DFT results

Experiment gives CMgO3 (R-3c) a formation enthalpy of -1105 kJ/mol (298 K). Within MACE-MPA-0+D3(BJ) (machine-learned potential), magnesite (CMgO3) (space group R-3c, #167) is found to have a formation enthalpy of -2.27 eV/atom.
In the lab, CHf (Fm-3m) shows a formation enthalpy of -208 kJ/mol (298 K). Within PET-MAD-S 1.6 (machine-learned potential), rock-salt CHf (space group Fm-3m, #225) is found to have a formation enthalpy of -1.12 eV/atom.
Within PBEsol, rhombohedral intermetallic W4Nb (space group R-3m, #166) is found to have an intrinsic resistivity at 300 K of 4.2 μΩ-cm.
Within PBE, antifluorite Li2S (space group Fm-3m, #225) is found to have a theoretical direct band gap of 4.382 eV.
indium nitride (InN) (biaxially strained by -2.4% in the (0001) plane, cell otherwise fixed) was studied in PBEsol, where its strain energy per atom equals 19.05 meV per atom and its mean in-plane normal stress in the tension-positive convention equals -8.533 GPa.
tetragonal niobium zirconium nitride (NbZrN2) (space group P4/nmm, #129) was studied in r²SCAN, where its ρ equals 7.714 g/cc, its mean nearest-neighbour distance equals 2.196 Å, its cell parameter a equals 3.181 Å, its lattice parameter c equals 9.029 Å and its average Nb-site bond length (6 nearest neighbors) equals 2.250 Å.
Within PBEsol, orthorhombic intermetallic KSn (space group Cmcm, #63) is found to have a density of states within about 0.2 eV of the Fermi energy of 0.462 states/eV per atom, a direction-averaged Drude plasma frequency of 2.510 eV and a (ρλ)_avg over directions of 37.82 10⁻¹⁶ Ω m².
Within LDA, tetragonal ordered In0.5Ga0.5N (space group P-4m2, #115) is found to have a volume per atom of 12.9 Å³ per atom.
Ruddlesden-Popper Ba2O4Sn (space group I4/mmm, #139) was studied in PET-OMAD-S (machine-learned potential), where its bulk modulus K equals 104 GPa.
Within revPBE, rhombohedral AlAsBN (space group R3m, #160) is found to have a directionally averaged hole effective mass (harmonic mean) of 0.304 mₑ.
trigonal hafnium titanium carbide (HfTi2C3) (space group P-3m1, #164) was studied in PBEsol, where its ρ equals 8.035 g/cc, its mean nearest-neighbour distance equals 2.190 Å, its cell parameter a equals 3.120 Å, its lattice parameter c equals 7.605 Å and its average Hf-site bond length (6 nearest neighbors) equals 2.257 Å.
NbSiAs (space group P4/nmm) (-2% biaxial strain in the (001) plane) was studied in r²SCAN, where its density of states within about 0.2 eV of the Fermi energy equals 0.188 states/eV per atom, its direction-averaged Drude plasma frequency equals 2.067 eV, its Drude plasma frequency for light polarized in the basal plane equals 2.222 eV, its ω_p ∥ c equals 1.714 eV, its (ρλ)_avg over directions equals 54.02 10⁻¹⁶ Ω m² and its resistivity–mean free path product in the basal plane equals 45.73 10⁻¹⁶ Ω m².
When unstrained AlAs (F-43m) is measured, the smallest direct gap is 2.9 eV (300 K). aluminum arsenide (AlAs) (uniaxially strained by -2.4% along [110]) was studied in HSE06, where its theoretical direct band gap equals 2.761 eV.
Measurements on TaC (B1, Fm-3m) at ambient pressure find a C44 of 190 GPa (single crystal, neutron data). Measurements on TaC (Fm-3m) at ambient pressure find a Debye temperature of 489 K (calorimetric, computed per mole of metal atoms only, low-temperature specific heat). Measurements on TaC (face centered cubic, Fm-3m) at ambient pressure find a Poisson's ratio of 0.24. Within PBEsol, rock-salt TaC (space group Fm-3m) (at 5 GPa) is found to have a C44 of 186.7 GPa, a Poisson's ratio ν_H in the Hill approximation of 0.232, a polycrystalline longitudinal elastic wave velocity v_l of 6.801 km/s, a transverse wave speed c_T in a polycrystalline solid of 4.016 km/s and a Debye temperature Θ_D from the average sound velocity of 599.5 K.
Experimentally, Sn (I4/mmm) has a volume of 29.51 Å³/atom (diffraction). Within r²SCAN, bct Sn (space group I4/mmm) is found to have a volume per atom of 27.1 Å³ per atom.
Within PBE, ε-NTa (space group P-62m, #189) (remark: doubtful) is found to have a density of states within about 0.2 eV of the Fermi energy of 0.099 states/eV per atom.